Calculated properties

orthorhombic gallium monoxide (GaO) (Imm2, orthorhombic) was studied in r²SCAN, where its bulk modulus equals 77 GPa. Within r²SCAN, a (101)-oriented surface of orthorhombic CaPtAl (Pnma, orthorhombic) is found to have a work function of 2.83 eV. monoclinic HfMo6S14Cl12 (C2/m, monoclinic) was studied in r2SCAN+D4, where its shear modulus equals 10 GPa and its Young's modulus equals 27 GPa. Within GGA-PBEsol, orthorhombic Hf2Nb3BeGeSi2 (Pnma, orthorhombic) is found to have a shear modulus of 116 GPa and a Young's modulus of 285 GPa. Within r2SCAN+rVV10, monoclinic MnSb2S4 is found to have a volume of 23.5 Å³/atom. Measurements on MnSb2S4 (Pnma) find a volume of 22.45 Å³/atom (diffraction). Within r2SCAN+U, tetragonal Sr5Ti2O9 (I4/mmm, tetragonal) is found to have a formation energy of -3.30 eV/atom. orthorhombic Co2SiB2 (Cmmm, orthorhombic) was studied in r²SCAN, where its magnetic moment equals 0.00 μB/atom. Within r2SCAN+rVV10, monoclinic Bi2MgTe4 (C2/m, monoclinic) is found to have a shear modulus of 14 GPa and a Young's modulus of 35 GPa.